DFT results

Calculations on the (10-11) surface of Pd4Ag (space group R-3m) (9.5 Å film) with BEEF-vdW yield an average DOS within approximately ±0.2 eV of the Fermi level of 1.713 states/eV per atom.

Calculations on Ga2S2Te (space group R-3m) with r2SCAN+D3(BJ) yield a length of lattice vector a of 3.644 Å, a unit cell dimension c of 27.98 Å, a density of 5.127 g/cm³, a nearest-neighbor distance averaged over all atoms of 2.483 Å and an average spacing between adjacent layers of 9.325 Å.

With r2SCAN, we obtain for a (001)-oriented Ti5Co6Cu surface (space group Immm, no. 71) (film thickness 18.1 Å) an average DOS within approximately ±0.2 eV of the Fermi level of 0.777 states/eV per atom.

With GW (G0W0@r2SCAN), we obtain for WMoS2Te2 (space group Pm, no. 6) a computed Eg of 0.9 eV.

Calculations on Rb3LuSc2Po6 (space group C2/m, no. 12) with PBEsol (remark: doubtful: it relaxed to a cell whose proportions differ from the given one's by over 8%) yield an ε∞ (isotropic average) of 9.471 and a mean long-wavelength refractive index of 3.078.

Calculations on neutral V_Ga (site 4 of 4) in Ga4Al3AsSb6 (space group P1, no. 1) (42-atom simulation cell) with OFR2 (remark: doubtful: the moment doesn't fit the electron count, so bands are partly filled on this k-mesh) yield a total magnetization of the cell of 1.223 μ_B and a maximum local spin moment of 0.114 μ_B.

With HSE06, we obtain for a (010)-oriented K2VCl3F surface (space group Immm, no. 71) (film thickness 12.2 Å) (remark: not the ground state) an electron affinity χ of 1.4 eV.

Calculations on Zr3GeO8 (space group P-43m, no. 215) with rigid-ion Morse (force field) yield a volume per atom of 11 Å³/atom. Experiment gives Zr3GeO8 (I-42m) a volume of 10.91 Å³/atom (diffraction).

Calculations on SrFeRhAs2 (space group I-4m2, no. 119) with r2SCAN+rVV10 yield an average DOS within approximately ±0.2 eV of the Fermi level of 0.415 states/eV per atom.

Calculations on Fe_Cr (site 2 of 2) in Cr3C2 (chrome carbide) (space group Cmcm, no. 63) (on 1 of 18 sublattice sites) with PBEsol yield a substitutional energy of 0.7 eV.

With HLE16, we obtain for a nanosheet of alpha-magnesium dichloride (1-layer slab) (remark: doubtful) a hole effective mass (harmonic mean over directions) of 1.486 m_0.

Calculations on Zr3Fe2Cu (space group P4/mmm) with PBEsol yield a volume per atom of 16 Å³/atom.

With HSE06, we obtain for Pd3CuGa2 (space group Ibam, no. 72) a computed Eg of 0.0 eV.

With r2SCAN, we obtain for Ba7SrPb2Te10 (space group Amm2, no. 38) an enthalpy of formation of -1.8 eV atom⁻¹.

Calculations on P_O in AlNbO4 (aluminium niobate) (space group F-43m, no. 216) (on 1 of 16 sublattice sites) with r2SCAN (remark: doubtful: differences from other cells or methods may come from unequal k-meshes, smearings or other settings) yield a maximum local spin moment of 0.473 μ_B.

Calculations on a (100)-oriented Au4InSi surface (space group P-1, no. 2) (film thickness 8.9 Å) with r2SCAN (remark: doubtful: it includes the strain energy of another functional's geometry) yield an E_surf of 0.7 J/m².